Simulation summary

(010) N₂STi₂ surface in Cmc2₁, 11.8 Å thick film by HSE06 -> computed bandgap 2.51 eV
Al₂HfPd₃ in P3̄m1 by PBEsol -> computed bandgap 0.00 eV
CuNiSr₂ in P6₃/mmc by HSEsol -> computed bandgap 0.00 eV
calcium orthovanadate in C2/m by CAM-B3LYP -> computed bandgap 8.32 eV [expt.: Ca3V2O8 (R3c): optical gap 3.55 eV (powder, UV-vis diffuse reflectance onset)]
NaBeP in P4/nmm, (100) surface, 5.6 Å film by PBEsol -> computed bandgap 0.72 eV
IrTa₃ in Pm3̄n by BEEF-vdW -> computed bandgap 0.00 eV [expt.: band gap 0 eV (A15, a metal, no gap)]
La2AsSb in P63/mmc, (11-20) surface, 4.4 Å film by HISS -> computed bandgap 1.30 eV
PPtS in P2₁3 by HSEsol+SOC -> computed bandgap 0.00 eV
CuHfNS in R-3m, (11-20) surface, 9.0 Å film by LDA -> computed bandgap 0.84 eV
GaGe₃Ti₂, (010) film, around 11 Å in thickness, indices relative to the ordered structure's axes, outermost Ti exchanged for Zr by HSE06 -> computed bandgap 0.00 eV
HfPtSe₆Sn in R3, sheet, N = 2 layers by HSE06+D3(BJ) -> computed bandgap 1.56 eV
AgAuCu₂ in Pmmm by r2SCAN -> computed bandgap 0.00 eV